| formula | symmetry | system | method | calculated energy gap [eV] | experimental value |
|---|---|---|---|---|---|
| Sc3Rh2 | P-3m1, no. 164 | (0001) face, 16.6 Å thin film | PBEsol | 0.00 | - |
| TiPt2Al4 | R-3m, no. 166 | - | HSE06 | 0.00 | - |
| CsLiTlBi | R3m | (11-20) surface, 7.3 Å film | HSE06 | 0.79 | - |
| Ca2ScO3 | Immm, no. 71 | (001) face, 4.9 Å thin film | MS0 | 0.00 | - |
| BaTlSb | P63mc | (10-10) surface, 8.4 Å film | r2SCAN | 0.42 | - |
| MnS5F | P1, no. 1 | isolated sheet, 1L | HSE06 | 0.00 | - |
| Sn2PtS2Se4 | Cm, no. 8 | - | M11 | 5.37 | - |
| indium monotelluride | I4/mcm, no. 140 | (101) face, 5.4 Å thin film | WC | 0.55 | bulk InTe (tetragonal TlSe-type, I4/mcm): band gap = 0.4 eV (77 K, scanning tunnelling spectroscopy) |
| AlSn4 | Ccce, no. 68 | - | PBEsol | 0.00 | - |
| ScHfTe4 | P2/m | sheet, 3 layers | HSE12 | 0.00 | - |
| Cs2SnBr4I2 | I4/mmm, no. 139 | (100) face, 11.9 Å thin film | HSE06 | 2.19 | Cs2SnBr4I2 (alloy, Fm-3m): optical gap = 1.63 eV (film, UV-vis-NIR absorption edge) |
| KPrS2 | R-3m, no. 166 | (11-20) face, 4.1 Å thin film | HSE06 | 3.91 | - |